C10H6BrNO2 (P-1): theory against experiment

Volume
- lab: 11.86 Å³/atom (122 K, diffraction)
- calculated, r2SCAN+rVV10: 11.39 Å³/atom